Within r²SCAN, SrIrGe2 [R-3m] (+2.25% biaxial strain in the (0001) plane, other dimensions held) (remark: without LO-TO splitting) is found to have a highest-frequency Γ mode without LO–TO splitting of 176 1/cm.

Within GGA-PBEsol, the Y-Sc-Ga compound Y2ScGa6 [#191] is found to have a heat of formation of -0.65 eV/atom.

Within HSE, the Y-Au compound YAu5 [#216] (remark: without LO-TO splitting) is found to have a highest-frequency Γ mode without LO–TO splitting of 226 1/cm.

the Ca-Y-Pt-Zn compound CaYPt4Zn2 [#187] was studied in r²SCAN, where its mean atomic volume equals 18.8 Å³/atom.

Within Stillinger-Weber (force field), 4H-ZnS (under uniaxial strain of +1% in the [11-20] direction) is found to have a mean atomic volume of 19.8 Å³/atom. In experiments on unstrained ZnS (4-layer polytype, P63mc), the volume is 19.81 Å³/atom (diffraction).

B20 RuGe (under uniaxial strain of -3% in the [001] direction) was studied in GGA-PBEsol, where its mean atomic volume equals 14.0 Å³/atom.

Within PBEsol on HSE06 bands + spin-orbit coupling, Mg2SeTe [#123] is found to have an electron mobility averaged over all directions at 300 K of 110.0 cm² V⁻¹ s⁻¹, a basal-plane electron mobility at 300 K of 107.9 cm² V⁻¹ s⁻¹ and an electron mobility along the c axis at 300 K of 114.1 cm² V⁻¹ s⁻¹.

the Mg-Rh-Ir compound Mg4Rh3Ir [#166] was studied in HSE, where its N(E) within ~0.2 eV of E_F equals 0.378 states/eV per atom.

Within MACE-MPA-0+D3(BJ) (machine-learned potential), Cs2AcLaS3O [#6] is found to have a bulk elastic modulus of 31 GPa.

Within PET-OMAD-S (machine-learned potential), SnGeSi [#12] ((100)-plane biaxial strain: -1.6%) is found to have a mean atomic volume of 24.7 Å³/atom.

Within HSE, FrCs3At4 [Im-3m] is found to have a calculated E_gap of 3.63 eV.

Within r2SCAN+SOC, the Fe-Ga compound FeGa [#191] is found to have a calculated E_gap of 0.00 eV.

BaSrHf2O6 [R3] (at 2.5 GPa) was studied in GLLB-SC, where its calculated direct band gap equals 8.235 eV.

K2O [P42/mnm] was studied in ωB97X, where its calculated direct band gap equals 6.207 eV.

KTlI2 [R3m] was studied in DFT-LDA, where its mean atomic volume equals 39.3 Å³/atom.

Within rSCAN, AlB2P2As [#44] (7.5 GPa) is found to have a mean atomic volume of 14.2 Å³/atom.

Sn6STe5 [#164] (4 GPa) was studied in PET-OMat-S (machine-learned potential) (remark: without LO-TO splitting), where its highest-frequency Γ mode without LO–TO splitting equals 196 1/cm.

In3BSbAs3 [#160] was studied in PET-OMat-S (machine-learned potential), where its isotropic shear modulus μ (Hill approximation) equals 28.45 GPa, its Hill Young's modulus E_H equals 72.61 GPa, its stiffness matrix element C11 equals 90.70 GPa, its stiffness matrix element C12 equals 33.03 GPa, its stiffness matrix element C13 equals 30.77 GPa and its stiffness matrix element C33 equals 118.7 GPa.

lanthanum nickel antimonide (LaNiSb) [#194] was studied in PET-OMat-S (machine-learned potential), where its lowest Γ-point phonon frequency excluding acoustic modes (imaginary reported as negative) equals 47.49 1/cm.

Within optB86b-vdW, the Ba-Sr-Ca-Cu compound Ba2SrCaCu [#123] is found to have a N(E) within ~0.2 eV of E_F of 0.949 states/eV per atom.

Within GGA-PBEsol, GePb2Si2C4Sn [P1] is found to have a mean atomic volume of 16.0 Å³/atom.

lead indium oxide (Pb2In2O5) [#123] (constrained to the Ba2In2O5 lattice) was studied in GGA-PBEsol (remark: without LO-TO splitting), where its highest-frequency Γ mode without LO–TO splitting equals 651 1/cm.

Within r²SCAN, sodium mercury aluminum sulfide (NaHg2AlS4) [#121] is found to have a lowest Γ-point phonon frequency excluding acoustic modes (imaginary reported as negative) of 16.56 1/cm.

Within GGA-PBEsol, BeZnGe2N4 [I-4] is found to have a hole conductivity effective mass (directional harmonic mean) of 0.496 mₑ, an isotropic shear modulus μ (Hill approximation) of 117.5 GPa, a Hill Young's modulus E_H of 292.4 GPa, a stiffness matrix element C11 of 282.3 GPa and a stiffness matrix element C12 of 136.4 GPa.

LaAuGa6 [P4/mmm] (at 5 GPa) was studied in HSE, where its N(E) within ~0.2 eV of E_F equals 0.182 states/eV per atom.

Within GGA-PBEsol, InB4N5 [Imm2] is found to have a lowest Γ-point phonon frequency excluding acoustic modes (imaginary reported as negative) of 158.7 1/cm.

Within r2SCAN+rVV10, gallium sulfide (GaS) [#166] is found to have a mean atomic volume of 21.6 Å³/atom. Experiment gives GaS (P63/mmc) a volume of 21.57 Å³/atom (diffraction).

Si3C [P3m1] was studied in SCAN, where its mean atomic volume equals 14.7 Å³/atom.

Ag2SrGeCl6 [#146] was studied in DD-r2SCANH, where its calculated E_gap equals 5.64 eV.

Within GGA-PBEsol, Mg2Zn4SeS4Te [P3] is found to have an electron band mass of 0.16 mₑ.

the Fe-Co-Sn compound Fe2CoSn3 [#65] was studied in HSE (remark: without LO-TO splitting), where its highest-frequency Γ mode without LO–TO splitting equals 264 1/cm.

anti-ThCr2Si2-type La2BiO2 ((001)-plane biaxial strain: -0.8%) was studied in HSE, where its N(E) within ~0.2 eV of E_F equals 0.122 states/eV per atom, its energy relative to the unstrained structure equals 1.346 meV atom⁻¹ and its direction-averaged in-plane stress σ_ip (positive for tension) equals -1.172 GPa.